Crystal & Space group & System & Functional & Result & experiment \\
\hline
Ca$_{2}$PH & P4/nmm & - & DFT-HSE06 & calculated E$_{g}$ (direct) 2.319 eV; Voigt–Reuss–Hill shear modulus 38.20 GPa; aggregate Young's modulus Y (VRH) 92.84 GPa; C$_{11}$ 91.33 GPa; C$_{12}$ 39.12 GPa; C$_{13}$ 19.28 GPa & - \\
BaAu$_{2}$SnSeS$_{3}$ & P1 & - & DFT-PBEsol & calculated E$_{g}$ (direct) 0.773 eV & - \\
Sr$_{2}$LiO$_{2}$I & R-3m & - & HSEsol & calculated E$_{g}$ (direct) 3.217 eV & - \\
C$_{2}$H$_{5}$PO$_{2}$ & P1 & P = 4 GPa & DSH & calculated E$_{g}$ (direct) 8.198 eV & - \\
ferroelectric LiTaO3 & R3c & +2% uniaxial strain along [1-100] & r²SCAN0 & calculated E$_{g}$ (direct) 6.346 eV & unstrained LiTaO3 (R3c): smallest direct gap 4.9 eV (298 K) \\
Ag2MgSiS4 & Pmn21 & on the lattice of Ag2CdSiS4 & PBE0 & calculated E$_{g}$ (direct) 3.456 eV & - \\
HgI & I4/mmm & -1% biaxial strain in the (001) plane & HSE06+D3 & calculated E$_{g}$ (direct) 2.715 eV; strain energy E$_{s}$ 0.516 meV atom⁻¹; mean in-plane stress (negative in compression) -0.198 GPa & - \\
LaBr3 & Cmcm & - & HSE06+D3(BJ) & calculated E$_{g}$ (direct) 4.069 eV & LaBr3 (P63/m): band gap 5.9 eV \\
xenotime-type lutetium orthophosphate & - & - & DFT-HSE06 & calculated E$_{g}$ (direct) 8.006 eV; median optical transition energy 14.05 eV & band gap 8.3 eV \\
B$_{5}$PAs$_{3}$Sb & R3m & - & DFT-HSE06 & calculated E$_{g}$ (direct) 2.384 eV & - \\
C$_{2}$I$_{4}$O$_{2}$Pt$_{2}$ & C2/c & - & HSE06+D3(BJ) & calculated E$_{g}$ (direct) 2.688 eV & - \\
Ga$_{2}$Al$_{5}$P$_{7}$ & R3m & - & DFT-HSE06 & calculated E$_{g}$ (direct) 3.017 eV & - \\